GGA-PBE predicts that AlIn3N4 (Pm) has a calculated band gap of 0.30 eV. LAK predicts that Pb2MgMoO6 (C2/m) (remark: doubtful: it includes the strain energy of another functional's geometry) has a formation energy of -2.09 eV/atom. Measurements on ZrSSe (alloy, P-3m1) find a band gap of 1.32 eV (optical absorption). rev-vdW-DF2 gives ZrSSe (R3m) (remark: doubtful: the gap is so narrow that the bands may be crossed or inverted) a calculated band gap of 0.09 eV. r²SCAN gives a sheet of PtSSe (+1.5% biaxial strain in its plane) an energy relative to the unstrained cell of 5.759 meV/atom and a mean in-plane stress, positive in tension of 1.624 N/m. GGA-PBE predicts that CsCl-type ruthenium monoaluminide (remark: without LO-TO splitting) has a highest zone-center phonon of 308 cm-1. GGA-PBEsol gives In2SrP2 (P63/mmc) (+1.5% uniaxial deformation along [0001]) an electron effective mass of 0.06 m_e. GGA-PBEsol gives In2Zn2CdO6 (R3m) an electron effective mass of 0.11 m_e. GGA-PBEsol gives Li2CuCl3 (P-3m1) (at 3 GPa) a volume of 15.1 Å³/atom. GGA-PBE gives TiAl2BaO6 (Imm2) (remark: doubtful) an electron effective mass of 4.75 m_e. GFN1-xTB (tight binding) predicts that Ti3HfN4 (C2/m) (+3% isotropic strain within the (001) plane) has an energy relative to the unstrained cell of 20.23 meV/atom and a mean in-plane stress, positive in tension of 10.40 GPa. SCAN gives Al3Cu (Pm-3m) (remark: without LO-TO splitting) a highest zone-center phonon of 326 cm-1. PET-OMAD-S (machine-learned potential) predicts that NbTa2VC4 (Pmm2) has a lowest optical phonon at the zone centre (negative if imaginary) of 75.13 cm⁻¹. r2SCAN+rVV10 predicts that HfZr3Se8 (P-3m1) has a volume of 25.5 Å³/atom. PET-OMAD-S (machine-learned potential) predicts that Si5C4Ge (Cm) (+1% uniaxial deformation along [100]) has a volume of 12.0 Å³/atom. GGA-PBE gives GaIn2Y3N6 (P4mm) a density of 6.628 g/cm³, a mean distance to the nearest neighbour of 2.248 Å, a lattice constant a of 3.421 Å, a lattice constant c of 13.91 Å and a mean distance from the Ga site to its 2 nearest neighbours of 2.119 Å. r²SCAN predicts that HfSnO2S (P4/mmm) has a hole mass (harmonic mean over directions) of 0.132 m_e.